{"compound": "ThCr2Si2-type SmNi2As2", "method": "DFT-r2SCAN", "B0 [GPa]": 123}
{"compound": "monoclinic La2 Ni2 O5", "space_group": "C2/c, #15", "method": "r2SCAN+U", "B0 [GPa]": 136}
{"compound": "tetragonal O5 Ti1 W1", "space_group": "P4/n, #85", "method": "r2SCAN+U+rVV10", "B0 [GPa]": 44}
{"compound": "tetragonal C1 N1 Zr2", "space_group": "P4/nmm, #129", "method": "DFT-r2SCAN", "B0 [GPa]": 245}
{"compound": "kesterite-type copper zinc silicon sulfide", "method": "DFT-r2SCAN", "B0 [GPa]": 87}
{"compound": "CsLi2Bi", "space_group": "R-3m", "method": "r2SCAN+rVV10", "B0 [GPa]": 9}
{"compound": "hexagonal Bi1 Hf3 N2", "space_group": "P63/mmc, #194", "method": "DFT-r2SCAN", "B0 [GPa]": 156}
{"compound": "Ta2Si3As", "space_group": "Cmcm", "method": "DFT-r2SCAN", "B0 [GPa]": 172}
{"compound": "TlInTeO6", "space_group": "P321", "method": "r2SCAN+rVV10", "B0 [GPa]": 152}
{"compound": "trigonal Ag2 Mn1 O6 Te1", "space_group": "P-31c, #163", "method": "r2SCAN+U", "B0 [GPa]": 116}
{"compound": "orthorhombic Ge1 Nd1 Pb1", "space_group": "Cmcm, #63", "method": "DFT-r2SCAN", "B0 [GPa]": 61}
{"compound": "BaW4N6", "space_group": "Pmm2", "method": "DFT-r2SCAN", "B0 [GPa]": 221}
{"compound": "GeOsSe", "space_group": "Pmn21", "method": "r2SCAN+rVV10", "B0 [GPa]": 162}
{"compound": "AlIrF6", "space_group": "P21/c", "method": "DFT-r2SCAN", "B0 [GPa]": 61}
{"compound": "cubic Hf3 Pt4 Sc1 Sn4", "space_group": "P-43m, #215", "method": "DFT-r2SCAN", "B0 [GPa]": 143}
{"compound": "Ti3Au4N2", "space_group": "P-3m1", "method": "DFT-PBEsol", "B0 [GPa]": 191}
{"compound": "TaNb5C6", "space_group": "P63/mcm", "method": "DFT-r2SCAN", "B0 [GPa]": 316}
{"compound": "monoclinic Hg1 Ta5", "space_group": "C2/m, #12", "method": "DFT-r2SCAN", "B0 [GPa]": 164}
{"compound": "monoclinic Cd3 Cl1 H1 Hg2 O5", "space_group": "C2/m, #12", "method": "r2SCAN+rVV10", "B0 [GPa]": 38}
{"compound": "grossite calcium dialuminate", "method": "DFT-r2SCAN", "B0 [GPa]": 123, "experiment": "bulk modulus = 123 GPa (single crystal, high-pressure synchrotron single-crystal X-ray diffraction)"}
{"compound": "monoclinic Co3 Ni2 Pt1", "space_group": "C2/m, #12", "method": "DFT-r2SCAN", "B0 [GPa]": 225}
{"compound": "tetragonal In1 Pr2 Pt2", "space_group": "P4/mbm, #127", "method": "DFT-r2SCAN", "B0 [GPa]": 94}
{"compound": "cubic Ir3 La4", "space_group": "I-43d, #220", "method": "r2SCAN+rVV10", "B0 [GPa]": 77}
{"compound": "triclinic B1 Cs1 Ni1 Pd14 S2", "space_group": "P1, #1", "method": "DFT-r2SCAN", "B0 [GPa]": 70}
{"compound": "ScRu3Al2", "space_group": "P-3m1", "method": "DFT-r2SCAN", "B0 [GPa]": 189}
{"compound": "tetragonal Cd1 Ge11 Sc16", "space_group": "P-4, #81", "method": "DFT-r2SCAN", "B0 [GPa]": 85}
{"compound": "Y5Cu2O4(OH)2Se2S2", "space_group": "R-3m", "method": "r2SCAN+D4", "B0 [GPa]": 78}
{"compound": "orthorhombic Ag1 Br3 Cs2", "space_group": "Pnma, #62", "method": "r2SCAN+rVV10", "B0 [GPa]": 16}
{"compound": "cubic Li2 Mg1 Ni3 O8", "space_group": "P4332, #212", "method": "DFT-r2SCAN", "B0 [GPa]": 140}
{"compound": "monoclinic Ag1 H2 P1 S1", "space_group": "P21/c, #14", "method": "DFT-r2SCAN", "B0 [GPa]": 23}
{"compound": "y-yttrium disilicate", "method": "DFT-r2SCAN", "B0 [GPa]": 116, "experiment": "Y2Si2O7 (γ, P21/c): bulk modulus = 112 GPa (ceramic)"}
{"compound": "triclinic H1 Mo5 Ta1 Te8", "space_group": "P-1, #2", "method": "DFT-r2SCAN", "B0 [GPa]": 36}